DFT results

GaP, Cl atom occupying a P lattice site, 1 out of 16 by DFT-LDA (remark: doubtful: it includes the strain energy of another functional's geometry) → energy of substitution 1.7 eV
Al4PAs3 in R3m, neutral P-on-As antisite (site 1 of 3), 32-atom cell by r²SCAN → mean outward relaxation of the nearest neighbours around the defect -0.053 angstrom, maximum change in position of a host atom 0.065 angstrom
TiMoC (11-20) in R3m, No. 160, film thickness 6.0 Å by MS-PBEl (remark: doubtful: it includes the strain energy of another functional's geometry) → specific surface energy 3.1 J m-2
SrLa2 in I4/mmm, No. 139 by r²SCAN → D(E) averaged from about 0.2 eV below to about 0.2 eV above EF 1.200 states/eV per atom, average band velocity magnitude at EF 2.914 10⁵ m/s
UNi2P2 in I4/mmm, No. 139 by optPBE-vdW → D(E) averaged from about 0.4 eV below to about 0.4 eV above EF 1.270 states/eV per atom, degree of spin polarisation around EF 41.69 %, max. atomic spin moment ms 1.553 μB
cubic pyrochlore Ca2Ta2O7 by B3LYP → theoretical maximum gap around the Fermi energy 4.085 eV, theoretical E_LUMO − E_HOMO 4.085 eV
Au4AgCu2 in Pbam, No. 55, Pd atom occupying an Au lattice site (12-fold site), 1 out of 16 by HSEsol → D(E) averaged from about 0.4 eV below to about 0.4 eV above EF 0.254 states/eV per atom
Bi3O4Br in P4/mmm, neutral Bi interstitial, 32-atom cell, from the pure elements by DFT-LDA (remark: doubtful: it includes the strain energy of another functional's geometry) → defect formation energy 4.3 eV
KScSe2 in R-3m, neutral Se interstitial, 28-atom cell, from the pure elements by HSE (remark: doubtful: it includes the strain energy of another functional's geometry) → defect formation energy 1.9 eV
Co2PtNi2, (110) thin film, film thickness ~7 Å, plane indexed on the ordered lattice, Al replacing the outermost Pt atoms by HSE (remark: doubtful: the cells may be in different spin or electronic states, so their differences needn't come from the stated change) → total magnetic moment per atom 1.2 μB/atom
Ti2Ru3Ir3Al4 in Imm2, No. 44, neutral vacant Ru site (site 2 of 3), 24-atom supercell, referenced to the pure elements by PET-OMAD-S (machine-learned potential) → defect formation energy 2.2 eV
K2NaSbO4 (100) in I-4, No. 82, film thickness 9.2 Å by HSE → IP 7.2 eV
NaLiZnTe2 (11-20) in P3m1, No. 156, film thickness 8.8 Å by HSE → IP 5.5 eV
PtZn7 in Fm-3m, No. 225, Au atom occupying a Pt lattice site, 1 out of 4 by GAM (remark: doubtful) → energy of substitution 1.2 eV
Sc2TeS in R3m, No. 160, neutral antisite S on the Te sublattice, 28-atom supercell, referenced to the pure elements by GGA-PBEsol → defect formation energy -0.9 eV
Ta2PdS6 in C2/m, No. 12, Ir atom occupying a Ta lattice site, 1 out of 6 by rVV10 (remark: doubtful: the average over energy may be far from the value at the Fermi level itself, and can even change the other way) → D(E) averaged from about 0.4 eV below to about 0.4 eV above EF 0.161 states/eV per atom
WCo5Al4 in P4/mmm by GGA-PBEsol → ΔEf -0.5 eV per atom
Ni24CrGe11 in P-62m, No. 189 by PBEsol+DMFT → largest paramagnetic-state d-shell local moment at long times 3.784 μB, largest instantaneous d-shell magnetic moment 3.966 μB
Mn3Sn in P63/mmc by r²SCAN → D(E) averaged from about 0.4 eV below to about 0.4 eV above EF 0.952 states/eV per atom, degree of spin polarisation around EF -13.99 %, max. atomic spin moment ms 2.779 μB; vs experimental value: ordered moment = 3 μB (for Mn, by neutron diffraction)
CoI2O6 (001) in P2_1, No. 4, film thickness 9.3 Å by r²SCAN → theoretical band gap Eg 1.8 eV; vs experimental value: bulk CoI2O6 (P21): band gap = 3.7 eV (powder, optical absorption edge)
Ta6AlGe in Pm-3, neutral Al-on-Ge antisite, 32-atom cell, from the pure elements by r2SCAN+SOC (remark: doubtful: it includes the strain energy of another functional's geometry) → defect formation energy 0.2 eV
MoRh5Ga4 in P4/mmm, (101) surface, 11.3 Å film by N12 → D(E) averaged from about 0.2 eV below to about 0.2 eV above EF 0.533 states/eV per atom
Zr6C5O in C2/m, No. 12 by DFT-LDA → theoretical band gap Eg 0.0 eV
CdZn3S2Te2 in P3m1, No. 156 by Stillinger-Weber (force field) → volume per atom 25 Å³ per atom